When spinel LiTi2O4 is calculated with optB88-vdW (remark: the same as without the splitting, since it is a metal in optB88-vdW), the highest Γ phonon frequency (with NAC) is 623 cm⁻¹.
Experiment gives AgGaO2 (R-3m) a band gap of 2.38 eV (α, delafossite). We ran HSEsol on α-AgGaO2 [R-3m] and found that its calculated energy gap is 2.08 eV.
Experiment gives CaTe (Fm-3m) a bulk modulus of 42 GPa (NaCl type, mean cation polyhedral modulus, equals crystal's by symmetry). We ran BLYP on rock-salt CaTe and found that its B0 is 34 GPa.
Measurements on Ni2Si (Pnma) find a bulk modulus of 147 GPa (orthorhombic Pbnm, x-ray diffraction). We ran RPBE on Ni2Si [Pnma] and found that its B0 is 177 GPa.
We ran r²SCANh on spodumene (LiAlSi2O6) and found that its calculated energy gap is 7.46 eV.
Measurements on GdRu2 (P63/mmc) find a formation enthalpy of -65.1 kJ/mol (powder, direct synthesis calorimetry). We ran vdW-DF3-opt2 on GdRu2 [P63/mmc] and found that its ΔEf is -0.26 eV atom⁻¹.
In experiments on NiP2 (C2/c), the formation enthalpy is -40 kcal/mol (298 K). We ran AM05 on monoclinic NiP2 [C2/c] and found that its ΔEf is -0.43 eV atom⁻¹.
We ran vdW-DF-cx on TiN (remark: without LO-TO splitting) and found that its maximum zone-center phonon frequency (no LO-TO splitting) is 537 cm⁻¹.
In the lab, Cs2SO4 (Pnma) shows a formation enthalpy of -2.1366 eV/atom (298 K). We ran LDA on beta-Cs2SO4 and found that its ΔEf is -2.20 eV atom⁻¹.
When YbP (Fm-3m) is measured, the C11 is 270.3 GPa (NaCl structure, single crystal, Brillouin scattering) and the C12 is 150.4 GPa (NaCl structure, single crystal, Brillouin scattering). When rock-salt YbP is calculated with revPBE, the polycrystalline shear modulus G is 36.9 GPa, the isotropic modulus of elasticity E is 92.3 GPa, the isotropic Poisson ratio ν is 0.252, the elastic stiffness constant C11 is 151 GPa, the elastic stiffness constant C12 is 17.3 GPa and the elastic stiffness constant C13 is 17.3 GPa.
Experimentally, GaN (F-43m) has a zone-centre LO phonon of 740 cm⁻¹ (cubic, Raman scattering). When zinc-blende GaN is calculated with PBE, the highest Γ phonon frequency (with NAC) is 691 cm⁻¹ and the ωLO(Γ) is 691 cm⁻¹.
When body-centered orthorhombic BeH2 is calculated with vdW-DF3-opt2, Reuss's bound, as under hydrostatic pressure, the B0 is 26 GPa.
In experiments on Hg3AsS4Br (P63mc), the optical gap is 2.43 eV (taken as an indirect gap, at room temperature, from a Tauc plot of absorption, on a single crystal). When Hg3AsS4Br [P63mc] (structure relaxed at the r²SCAN level) is calculated with G0W0@r²SCAN, the calculated energy gap is 2.73 eV.
Measurements on Be2C (Fm-3m) find a = 4.34 Å (CaF2 type). We ran PBE on Be2C [Fm-3m] and found that its unit-cell edge length a is 4.328 Å.
Experiment gives Na2MoO4 (Fd-3m) a = 9.12 Å (spinel). When α-Na2MoO4 is calculated with SCAN, the unit-cell edge length a is 9.012 Å.
We ran revPBE+D3 on TbFeO3 [Pnma] (remark: 4f levels left out) and found that its calculated smallest direct gap is 0.64 eV.